DFT results

## C40 vanadium disilicide, +2% isotropic strain within the (0001) plane
PBEsol results
strain perpendicular to the (0001) plane: -0.619 %

## Ni2Th (Fd-3m, No. 227)
PBEsol results
E_form: -0.37 eV/atom

## SnO2 (P6222)
HSE06 results
calculated bandgap: 3.47 eV
measured: SnO2 (P42/mnm): band gap = 3.47 eV (298 K)

## spinel cadmium aluminum oxide (Fd-3m, No. 227), +0.8% strain applied along the [001] axis
LDA results
mean atomic volume: 10.3 A^3/atom

## InGaCuO4 (R3m), +0.75% uniaxial strain along [11-20]
PBEsol results
magnetic moment: 0.14 μB/atom

## anhydrous calcium sulfate (CaSO4) (F-43m, No. 216), external pressure of 3 GPa
PBEsol results
remark: doubtful
directional harmonic mean hole mass ⟨1/m_h*⟩⁻¹: 3.519 m₀

## titanium(IV) oxide(B)
GFN1-xTB (tight binding) results
mean atomic volume: 10.6 A^3/atom
measured: TiO2 (P42/mnm): volume = 10.39 Å³/atom (300 K, diffraction)

## Ti2HfCN2 (P-3m1), on the lattice of Ti2VCN2
PW91 results
average DOS within approximately ±0.2 eV of the Fermi level: 0.307 states/eV per atom

## HfN2Zr (P-6m2, No. 187), +1% strain applied along the [1-100] axis
AM05 results
average DOS within approximately ±0.2 eV of the Fermi level: 0.267 states/eV per atom

## Hf3TiN4 (Pm-3m)
PET-OMAD-S (machine-learned potential) results
mean atomic volume: 10.9 A^3/atom

## 2H-tungsten(IV) sulfide (P63/mmc, No. 194)
r2SCAN+D3(BJ) results
remark: without LO-TO splitting
highest-frequency Γ mode without LO–TO splitting: 444 cm-1
measured: highest zone-centre phonon = 438.3 cm⁻¹ (powder, 300 K, infrared reflectance)

## Cu2In3Pd (R3m, No. 160), external pressure of 4 GPa
PBEsol results
average DOS within approximately ±0.2 eV of the Fermi level: 0.368 states/eV per atom

## Hf3SSe5 (R3, No. 146), +0.5% isotropic strain within the (0001) plane
r2SCAN+D3(BJ) results
conduction-band effective mass: 0.53 m₀

## CoGePtSi (P21, No. 4)
PET-OMat-S (machine-learned potential) results
bulk elastic modulus: 162 GPa

## La2Tl (P63/mmc, No. 194)
PBEsol results
mean atomic volume: 31.0 A^3/atom

## PbSSeZn (P3m1, No. 156)
PBEsol results
remark: doubtful
mean electronic dielectric constant ε_∞: 8.518
n_∞ (orientational average): 2.918

## MoSe4Ta (P-6m2, No. 187), -1.2% strain applied along the [1-100] axis
PBE+D3(BJ) results
mean atomic volume: 20.4 A^3/atom

## cubic sodium metatantalate, external pressure of 16 GPa
LDA results
remark: doubtful
directional harmonic mean hole mass ⟨1/m_h*⟩⁻¹: 1.520 m₀

## AlC2Cr4Ga (P-6m2, No. 187), +1% isotropic strain within the (0001) plane
PBE results
strain perpendicular to the (0001) plane: -0.669 %

## wurtzite SiGe (P63mc), +1.6% biaxial strain in the (10-10) plane
PBEsol results
remark: without LO-TO splitting
highest-frequency Γ mode without LO–TO splitting: 401 cm-1
measured: Si0.5Ge0.5 (diamond-type random alloy, Fd-3m): highest zone-centre phonon = 490 cm⁻¹ (film, 300 K, Raman scattering)

## HfO4Sn (Cmmm, No. 65)
PBEsol results
G_Hill: 97.05 GPa
aggregate Young's modulus Y (VRH): 252.1 GPa
ν_H: 0.299
speed of sound (longitudinal, polycrystalline): 6.452 km/s
shear sound speed (polycrystalline): 3.457 km/s

## Ge7Si (Pmm2, No. 25), +2% isotropic strain within the (100) plane
CHGNet 0.3.0 (machine-learned potential) results
mean atomic volume: 23.7 A^3/atom

## MoSSe3W (P3m1, No. 156), -1.5% isotropic strain within the (0001) plane
GFN1-xTB (tight binding) results
directional harmonic mean hole mass ⟨1/m_h*⟩⁻¹: 0.889 m₀
energy difference ΔE with respect to the unstrained lattice: 5.000 meV/atom
average of the two in-plane principal stresses (tension taken as positive): -2.914 GPa

## BiCoS3 (P4mm, No. 99), +2% strain applied along the [001] axis
LDA results
remark: doubtful
energy difference ΔE with respect to the unstrained lattice: 0.636 meV/atom